{"compound": "tetragonal Co2Ag", "space_group": "I4/mcm, #140", "system": "constrained to the Co2Cu lattice", "method": "HSE06", "N(E) within ~0.2 eV of EF [states/eV per atom]": 0.279, "spin polarization around the Fermi energy [%]": -27.42, "largest local magnetic moment (spin contribution) [μB]": 2.002}
{"compound": "orthorhombic Ir3NiSi2", "space_group": "Fmmm, #69", "method": "r2SCAN", "ρ [g cm⁻³]": 13.41, "mean nearest-neighbour distance [angstrom]": 2.387, "a [angstrom]": 7.805, "lattice parameter b [angstrom]": 7.880, "c lattice constant [angstrom]": 11.14}
{"compound": "monoclinic TiMo4", "space_group": "C2/m, #12", "system": "+1% (010) biaxial strain", "method": "PBEsol", "N(E) within ~0.2 eV of EF [states/eV per atom]": 0.608, "strain-induced change in total energy [meV/atom]": 3.189, "average of the two in-plane principal stresses (tension taken as positive) [GPa]": 3.542}
{"compound": "tetragonal Ti6RuCu", "space_group": "I4/mmm, #139", "method": "r2SCAN", "cell volume per atom [Å3/atom]": 15.7}
{"compound": "trigonal Hf2SnSSe5", "space_group": "P3m1, #156", "system": "-2% (0001) biaxial strain", "method": "rev-vdW-DF2", "remark": "doubtful: the gap is so narrow that the bands may be crossed or inverted", "calculated band gap Eg [eV]": 0.10}
{"compound": "VW3", "space_group": "Immm", "system": "-1.6% biaxial strain in the (010) plane", "method": "SevenNet-l3i5 (machine-learned potential)", "cell volume per atom [Å3/atom]": 15.3}
{"compound": "Mn6Ge2P", "space_group": "P-62m", "system": "no spin", "method": "AM05", "remark": "doubtful: it includes the strain energy of another functional's geometry", "energy referenced to the solution from a ferromagnetic initial guess [meV per Mn atom]": 168.6}
{"compound": "BaTaAs2", "space_group": "P63/mmc", "method": "PBEsol", "cell volume per atom [Å3/atom]": 23.7}
{"compound": "C2H9N11O8", "space_group": "C2/c", "system": "at 1 GPa", "method": "LDA", "remark": "doubtful", "average electron effective mass [m0]": 5.43}
{"compound": "W2VSnTe8", "space_group": "P3m1", "method": "rev-vdW-DF2", "ΔHf [eV per atom]": 0.02}
{"compound": "trigonal SrLaPt2P2", "space_group": "P-3m1, #164", "system": "-1% (0001) biaxial strain", "method": "MS-PBEl", "cell volume per atom [Å3/atom]": 21.4}
{"compound": "monoclinic Mg2Pb5S5Se2", "space_group": "Cm, #8", "system": "-1% strain applied along the [010] axis", "method": "PBEsol", "directionally averaged hole effective mass (harmonic mean) [m0]": 0.261, "strain-induced change in total energy [meV/atom]": 0.523, "uniaxial stress (tension positive) [GPa]": -0.649}
{"compound": "tetragonal CoInGe", "space_group": "P4/nmm, #129", "method": "MACE-MPA-0 (machine-learned potential)", "remark": "without LO-TO splitting", "ω_max(Γ) [cm⁻¹]": 201}
{"compound": "triclinic C18H12CuS12", "space_group": "P-1, #2", "method": "N12", "N(E) within ~0.4 eV of EF [states/eV per atom]": 0.144}
{"compound": "B2 TiPt", "method": "LDA", "cell volume per atom [Å3/atom]": 15.1, "observed": "volume = 16.26 Å³/atom (diffraction)"}
{"compound": "orthorhombic Cu2ZnHfS4", "space_group": "Pmn2_1, #31", "method": "PBEsol", "directionally averaged hole effective mass (harmonic mean) [m0]": 0.948}
{"compound": "triclinic C6Cl8O4", "space_group": "P-1, #2", "system": "at p = 3 GPa", "method": "r2SCAN+D3(BJ)", "calculated minimum direct band gap [eV]": 2.447}
{"compound": "orthorhombic ordered HgSn0.5Si0.5As2", "space_group": "Fmm2, #42", "method": "PBEsol", "ρ [g cm⁻³]": 6.739, "mean nearest-neighbour distance [angstrom]": 2.484}
{"compound": "monoclinic C3H9ClSi", "space_group": "P2_1/m, #11", "method": "r2SCAN+D3(BJ)", "average electron effective mass [m0]": 0.54}
{"compound": "hexagonal Zr3O", "space_group": "P6_322, #182", "method": "BEEF-vdW", "cell volume per atom [Å3/atom]": 18.2, "observed": "Zr3O (R-3c): volume = 17.83 Å³/atom (diffraction)"}
{"compound": "tetragonal VBBiO", "space_group": "P4/nmm, #129", "method": "MS2", "remark": "doubtful: it includes the strain energy of another functional's geometry", "ΔHf [eV per atom]": -0.27}
{"compound": "orthorhombic Ba3Ni2O5", "space_group": "Cmmm, #65", "method": "PET-OMat-S (machine-learned potential)", "cell volume per atom [Å3/atom]": 17.0}
{"compound": "monoclinic AlTe", "space_group": "C2/m, #12", "system": "constrained to the GaTe lattice", "method": "r2SCAN+D3(BJ)", "calculated band gap Eg [eV]": 1.67}
{"compound": "orthorhombic BeAg2GeSe4", "space_group": "Fmm2, #42", "method": "MACE-MPA-0 (machine-learned potential)", "cell volume per atom [Å3/atom]": 23.7}